Simulation summary

ScNaSe2 (R3m)
functional: optB88-vdW
volume: 25.8 Å³ per atom

Y$_2$Sc$_2$AlN$_5$ (R3m, No. 160)
functional: r2SCAN
volume: 12.0 Å³ per atom

Pt$_3$Cd (Pm$\bar{3}$m, No. 221), +0.8% biaxial strain in the (001) plane
functional: PBEsol
volume: 15.8 Å³ per atom

MgAgInSn (Cm, No. 8)
functional: LDA
volume: 23.1 Å³ per atom

Rb2ZnO2 (Ibam)
functional: AM05
volume: 19.1 Å³ per atom
lab value: Rb2ZnO2 (P21/c): volume 21.15 Å³/atom (diffraction)

BaSrPtBr (P2$_1$/m, No. 11)
functional: PBEsol
volume: 31.1 Å³ per atom

HfZr2TaN4 (P3m1)
functional: rev-vdW-DF2
volume: 11.5 Å³ per atom

LaMoN$_2$ (P4/mmm, No. 123)
functional: PET-OMat-S (machine-learned potential)
volume: 14.4 Å³ per atom